- Ti₄AlN₂S (P6̄m2, no. 187), in the unit cell of Ti₄AlC₂S: DFT (r2SCAN) ab-plane electron-phonon resistivity at 300 K 32.06 μΩ-cm, ρph(300 K) along c 79.43 μΩ-cm, electron-phonon mass enhancement parameter λ 0.516, electronic MFP λe (T = 300 K) 3.883 nm
- TeO₃ (R3̄c, no. 167): DFT (r2SCAN) lattice constant a 4.945 Å, lattice constant c 13.08 Å, mass per unit volume 6.317 g/cc, avg. NN distance rNN 1.917 Å, shortest Te–neighbor distance in the first coordination shell 1.917 Å, distance from tellurium to the furthest atom in its first coordination sphere 1.917 Å; vs experimental value: a = 4.896, c = 13.022 Å (diffraction), density 5.07 g/cm³